First-principles data

[r²SCAN] monoclinic zirconium oxide (P2_1/c), vanadium interstitial migration, charge state +5: migration barrier height along [1 0 1] = 2.22 eV, upper bound on the 3D migration barrier = 2.67 eV
[r²SCAN] dipotassium monofluorophosphate (Pnma), (101) slab, outermost layer F, subsurface F: occupied surface-state energy relative to the VBM = 0.63 eV, lowest empty surface level below the bottom of the conduction band = 0.37 eV, azimuthally averaged tensile surface stress = -0.1 N/m
[r²SCAN] CoSr2O4 (I4/mmm), (101) slab, outermost layer half a layer of Sr, subsurface O: work function = 2.56 eV
[r2SCAN with HSE06 band edges] MgSeO4 (Pnma), F on O's site, site 8d at 0.12 0.05 0.33: (+1/-1) transition level above the valence band = 2.79 eV, (+1/-1) transition level below the conduction band = 2.83 eV
[r2SCAN with HSE06 band edges] Ho2Si4CN6 (P2_1/c), vanadium substitutional on Ho, site 4e at 0.16 0.09 0.42 (remark: 4f levels left out): (+2/+1) double donor level above the valence band = 0.69 eV, (+2/+1) double donor level below the conduction band = 3.74 eV, (+1/0) donor level above the valence band = 1.26 eV, donor ionization energy (+1/0) = 3.16 eV, acceptor ionization energy (0/-1) = 2.36 eV, (0/-1) acceptor level below the conduction band = 2.06 eV
[r²SCAN] IrBa4O6 (R-3c), (10-11) slab, outermost layer half a layer of O, subsurface half a layer of Ir, half a layer of O and Ba: lowest empty surface level below the bottom of the conduction band = 0.11 eV, azimuthally averaged tensile surface stress = -0.1 N/m
[r2SCAN+rVV10 with HSE06 band edges] Zn4TeSe3 (P-43m), N on Te's site, in the growth that favours it most: E_form at the VBM (q = 0) = 2.33 eV, E_form at the VBM (q = -1) = 2.43 eV
[r²SCAN] SnPt4Ni3 (I4/mmm), (101) slab, outermost layer half a layer of Ni, subsurface Pt: azimuthally averaged tensile surface stress = 1.6 N/m
[r²SCAN] Sc2SbS (Pnma): atomic volume = 22.1 Å3/atom
[r2SCAN with HSE06 band edges] anorthite (CaAl2Si2O8) (P-1), P on Si's site, site 2i at 0.48 0.75 0.95, in the growth that favours it most: formation energy ΔEf with the Fermi level at the center of the bandgap = -0.18 eV
[r2SCAN+rVV10] InMg2AgSe4 (Cm), (110) slab, outermost layer Ag, subsurface Se, from the bulk band edges: valence band maximum below the vacuum level = 5.29 eV
[HSE] Zr3O3N2 (Cm), vanadium substitutional on Zr, site 2a at 0.67 0 0.19: (+1/0) donor level above the valence band = 1.54 eV, donor ionization energy (+1/0) = 2.34 eV, acceptor ionization energy (0/-1) = 1.97 eV, (0/-1) acceptor level below the conduction band = 1.91 eV, (-1/-2) double acceptor level above the valence band = 3.47 eV, (-1/-2) double acceptor level below the conduction band = 0.41 eV
[r²SCAN] LaRhPd (Imma), (011) surface, ending in La over RhPd2: work function = 2.16 eV
[r2SCAN with HSE06 band edges] potassium monouranate (I4/mmm), Sm substitutional on U: number of unpaired electrons outside 4f shells in charge state 0 = 1, number of unpaired electrons outside 4f shells in charge state -1 = 0.00, number of unpaired electrons outside 4f shells in charge state -2 = 1, number of unpaired electrons outside 4f shells in charge state -3 = 0.00
[r²SCAN] Be8Na6O11 (P-1): atomic volume = 10.3 Å3/atom; vs experiment: volume = 10.64 Å³/atom (diffraction)
[r²SCAN] RuTiO4 (Cmmm), (100) slab, outermost layer O, subsurface TiRuO2: local magnetic moment of the topmost Ru atoms = 0.84 Bohr magnetons
[r²SCAN] V2CaBaO7 (Pnma), (101) slab, outermost layer half a layer of O, subsurface O, VO, O, BaVO2, half a layer of O and O: out-of-plane displacement of outer oxygen atoms (positive away from the slab centre) = -0.01 Å
[r²SCAN] Bi4Cu4S9 (Pnma), self-trapped electron: self-trapping energy = 0.12 eV, level depth from the CBM (E_CBM − E) = 0.77 eV, lattice deformation energy = 0.65 eV, hopping activation energy Ea = 0.12 eV
[r²SCAN] Ga2InBa5 (I4/mcm), (101) slab, outermost layer Ba, subsurface In: work function = 2.42 eV
[HSE] corundum aluminium oxide (R-3c), Ni interstitial migration, charge state +2, unpaired electrons: 2 (remark: By the program's test, r2SCAN's top is a crossing of two electronic states, and not a smooth saddle): E_mig for 3D diffusion = 3.23 eV
[r²SCAN] Aurivillius-phase strontium bismuth niobium oxide (Cmc2_1), (100) slab, outermost layer half a layer of O, subsurface Bi: occupied surface-state energy relative to the VBM = 0.17 eV, azimuthally averaged tensile surface stress = -0.7 N/m
[r2SCAN+U+rVV10] MoCoTeO6 (P2_12_12), neutral vacant Mo site, Mo-rich: defect formation enthalpy ΔHf = 9.34 eV
[HSE] PdK2RbF5 (P4/mbm), (101) slab, outermost layer F, subsurface F, RbPd (out of RbPdF) and F, from the bulk band edges: CBM depth below vacuum = 3.19 eV
[r2SCAN+rVV10 with HSE06 band edges] ZnCdMg2Se4 (I-42m), vacant Zn site, in the growth that favours it most (remark: further charges may be stable): E_form at the VBM (q = +3) = 1.67 eV, E_form at the VBM (q = +2) = 1.45 eV, E_form at the VBM (q = 0) = 2.61 eV, E_form at the VBM (q = -1) = 3.13 eV, E_form at the VBM (q = -2) = 4.69 eV